We ran LDA on the (11-20) surface of ScGaO3 in R-3 (7.8 Å film) and found that its electron affinity is 4.03 eV.
When Ga substituting for Zn in ScZnAlO4 in R3m (1 in 4) is calculated with PET-OMat-S+D3(BJ) (machine-learned potential), the substitution energy is 0.45 eV.
We ran GGA-PBEsol on Sr₂TiSnO₆(100) in I4/m, No. 87 (5.6 Å film) and found that its surface energy is 0.97 J/m2.
When a neutral Ti self-interstitial (Tiᵢ) in benitoite-type BaTiSi₃O₉ (28-atom cell, from the pure elements) is calculated with PET-OMat-S (machine-learned potential), the defect formation energy is 3.43 eV.
When MgCdZn2O4 in Amm2 is calculated with r²SCAN, the hole mass (harmonic mean over directions) is 0.675 m_e.
We ran MEAM (force field) on Fe₂CoNi in Pmmm, No. 47 (remark: doubtful: it relaxed to a cell whose proportions differ from the given one's by over 8%) and found that its volume is 11.5 Å³/atom.
We ran PET-OMat-S (machine-learned potential) on BaHfS₃ (barium hafnium sulfide) in P3m1, No. 156 and found that its energy of formation is -1.56 eV/atom.
When GeSiC(010) in C2/m, No. 12 (5.1 Å film) is calculated with GGA-PBE, the density of states within about 0.2 eV of the Fermi level is 0.424 states/eV per atom.
We ran GGA-PBEsol on WC-type vanadium nitride(11-20) (4.1 Å film) and found that its mean distance to the nearest neighbour is 1.935 Å, its distance between the film's outermost nuclei is 2.550 Å and its shortest distance between two atoms is 1.891 Å.
When IrCo₃Si₄ in R3, No. 146 is calculated with GFN1-xTB (tight binding), the shear modulus (Hill average) is 62.82 GPa, the Young's modulus (Hill average) is 168.0 GPa, the elastic constant C11 is 260.6 GPa, the elastic constant C12 is 136.9 GPa, the elastic constant C13 is 131.0 GPa and the elastic constant C33 is 234.3 GPa.
We ran GGA-PBEsol on an Al-for-Si substitution (Al_Si) in ordered Sn₀.₅Si₀.₅O₂ in Cmmm, No. 65 (1 in 4) and found that its theoretical widest gap near the Fermi level is 2.235 eV and its theoretical gap between filled and empty levels is 0.000 eV.
We ran GGA-PBEsol on B1 tin carbide(001) (4.7 Å film) and found that its surface energy is 0.95 J/m2.
We ran GGA-PBE on a neutral Sb-on-P antisite defect (Sb_P) in Al₆As₃SbP₂ in Cm, No. 8 (36-atom cell, from the pure elements) (remark: doubtful: it includes the strain energy of another functional's geometry) and found that its defect formation energy is 1.47 eV.
As measured, bulk Bi2Se3 (tetradymite, R-3m) has a band gap of 0.27 eV (298 K). When the (100) surface of Bi2Se3 in Pnma (11.7 Å film) is calculated with WC, the theoretical band gap is 0.92 eV.
As measured, VB2 (P6/mmm) has a work function of 3.88 eV (probably effective work function, thermionic emission). When AlB2-type vanadium diboride(11-20) (4.5 Å film) is calculated with GGA-PBE, the work function is 5.36 eV.
We ran GGA-PBE on Ga₂AlN₂P in P3m1, No. 156 and found that its lattice constant a is 3.399 Å and its lattice constant c is 16.90 Å.
Measurements on Ga (Cmce) find a mean surface energy of 0.77 J/m² (293 K). We ran rSCAN on alpha-gallium(001) (11.6 Å film) (remark: doubtful: it includes the strain energy of another functional's geometry) and found that its surface energy is 0.71 J/m2.
When the (11-20) surface of PbSb₂O₆ (lead metaantimonate) in P-31m, No. 162 (8.1 Å film) is calculated with WC (remark: doubtful: it includes the strain energy of another functional's geometry), the surface energy is 1.21 J/m2.
We ran GGA-PBEsol on the (10-10) surface of Co2PtSi6 in P-3m1 (9.9 Å film) (remark: doubtful) and found that its density of states within about 0.2 eV of the Fermi level is 0.421 states/eV per atom.
When LiInSn (F-43m) is measured, the volume is 24.80 Å³/atom (diffraction). We ran MACE-MPA-0 (machine-learned potential) on half-Heusler LiInSn in F-43m and found that its volume is 25.8 Å³/atom.
When NiCuSi(110) in F-43m, No. 216 (3.8 Å film) is calculated with revPBE, the work function is 4.15 eV.
When a neutral Sn-on-Si antisite defect (Sn_Si) (site 9 of 9) in ordered Sn₀.₁Si₀.₉ in Cm, No. 8 (30-atom cell) is calculated with PBE0, the theoretical widest gap near the Fermi level is 1.176 eV and the theoretical gap between filled and empty levels is 1.176 eV.
We ran GGA-PBEsol on a (110) film of PtCdPb (about 9 Å thick) and found that its density of states within about 0.2 eV of the Fermi level is 0.466 states/eV per atom.
We ran GGA-PBE on a neutral N-site vacancy (V_N) in Zr₂N in P4₂/mnm, No. 136 (24-atom cell, Zr-rich) (remark: doubtful: it includes the strain energy of another functional's geometry) and found that its defect formation energy is 0.33 eV.